DFT results

1. B2 NiTi (space group Pm-3m), at 4 GPa: vdW-DF-cx volume per atom 12.9 Å3/atom [observed: NiTi (P21/m) at ambient pressure: volume 13.64 Å³/atom (diffraction)]